Calculations on PtNi₃Al₄ (#123) (+0.8% (001) biaxial strain) with DFT (LDA) yield a D(E_F) of 0.402 states/eV per atom.
Calculations on Sn₄SSe₃ (#8) with DFT (LDA) (remark: doubtful: it includes the strain energy of another functional's geometry) yield an E − E(Pm ordering) of 0.944 meV atom⁻¹.
Calculations on trigonal elemental selenium (#154) (+0.8% strain applied along the [11-20] axis) with PBE+D3(BJ) yield a ΔE vs. the undeformed cell of 0.074 meV atom⁻¹ and a stress along the uniaxial loading direction (positive for tension) of 0.174 GPa.
With DFT (PBE), we obtain for ScGaAl2N4 (Cm) (+0.8% biaxial strain in the (010) plane) a ΔE vs. the undeformed cell of 1.461 meV atom⁻¹ and an average in-plane stress (σ_xx + σ_yy)/2 (tensile > 0) of 2.581 GPa.
Calculations on NaBeAs (#194) with SevenNet-l3i5 (machine-learned potential) yield an elastic modulus C44 of 11.02 GPa, a Poisson's ratio from the Hill-averaged bulk and shear moduli of 0.261, a polycrystalline P-wave velocity of 4.943 km s⁻¹, a polycrystalline shear wave velocity of 2.811 km s⁻¹ and a Debye temperature from elastic constants of 347.9 K.
Calculations on tetragonal barium metatitanate (#99) (+2.4% (110) biaxial strain) with DFT (PBE) yield a ΔE vs. the undeformed cell of 10.46 meV atom⁻¹ and an average in-plane stress (σ_xx + σ_yy)/2 (tensile > 0) of 4.994 GPa.
In the lab, SiC (cubic, F-43m) shows a smallest direct gap of 6.0 eV (300 K). Calculations on wurtzite carborundum (hexagonal wurtzite as starting point) with DFT (r2SCAN) yield a calculated minimum direct energy gap of 4.487 eV.
Calculations on Ni₃PdGe₄ (#6) with PW91 (remark: doubtful: it includes the strain energy of another functional's geometry) yield a ΔH_f of -0.31 eV/atom.
With rev-vdW-DF2, we obtain for ZrTa₂NbN₄ (#156) (remark: doubtful: it includes the strain energy of another functional's geometry) a ΔH_f of -1.00 eV/atom.
Experimentally, MgCo6Ge6 (P6/mmm) has a volume of 13.27 Å³/atom (diffraction). With MACE-MPA-0 (machine-learned potential), we obtain for MgCo₆Ge₆ (#191) an atomic volume of 13.2 A^3/atom.
With GLLB-SC, we obtain for lead zirconate titanate 50/50 (#107) a calculated minimum direct energy gap of 4.308 eV.
Calculations on SiGe₃N₄O₂ (#1) with DFT (PBE) (remark: without LO-TO splitting) yield a highest optical phonon frequency at Γ of 955 cm^-1.
With DFT (PBEsol), we obtain for SrAuMnAs₂ (#119) an electronic density of states near the Fermi level (within about 0.2 eV) of 0.270 states/eV per atom, a spin polarization ratio near the Fermi energy of 49.48 % and a largest atomic spin magnetic moment of 3.596 Bohr magnetons.
Experimentally, Ni (Fm-3m) at ambient pressure has an ordered moment of 0.6 μB (for Ni, reduced to saturation at 0 K). With AM05, we obtain for hcp Ni (P63/mmc) (at 4.5 GPa) an electronic density of states near the Fermi level (within about 0.2 eV) of 1.972 states/eV per atom, a mean carrier speed at the Fermi energy of 1.974 10⁵ m/s, a spin polarization ratio near the Fermi energy of -82.98 % and a largest atomic spin magnetic moment of 0.590 Bohr magnetons.
Calculations on trisodium thioantimonite (#161) (P = 4 GPa) with HSE06@PBE (remark: doubtful: the step to a band edge, which was taken from another method's bands, may not hold here) yield a calculated bandgap of 3.08 eV.
Calculations on Ti₂Ag (#139) with DFT (LDA) yield an electronic density of states near the Fermi level (within about 0.2 eV) of 0.783 states/eV per atom and a mean carrier speed at the Fermi energy of 3.215 10⁵ m/s.
With rSCAN, we obtain for SnGe2Si3N8 (C2) (remark: doubtful) a harmonic mean of the directional hole effective masses of 1.372 m₀.
With DFT (PBEsol), we obtain for ScGa2AlN4 (P-42m) an atomic volume of 11.8 A^3/atom.
With DFT (PBEsol), we obtain for Nb5C6 (P63/mcm) (remark: doubtful: it includes the strain energy of another functional's geometry) a ΔH_f of -0.13 eV/atom.
Calculations on CaPbW2O8 (I-4) (at 15 GPa) with DFT (r2SCAN) yield an atomic volume of 12.2 A^3/atom.
Calculations on RuAl₂ (#139) (P = 5 GPa) with PET-OMat-S (machine-learned potential) (remark: without LO-TO splitting) yield a highest optical phonon frequency at Γ of 450 cm^-1.
Calculations on a nanosheet of LaLuGeI₂ (biaxial in-plane strain ε = +1.2%) with HSE06@PBE yield a calculated minimum direct energy gap of 1.053 eV.
When unstrained Pt3Ag (Pm-3m) is measured, the volume is 14.83 Å³/atom (diffraction). Calculations on L12 Pt₃Ag (#221) (+1% (110) biaxial strain) with EAM (force field) yield an atomic volume of 15.2 A^3/atom.
Calculations on barium dioxide (#62) (P = 4.5 GPa) with HSE06@PBE yield a calculated bandgap of 5.38 eV.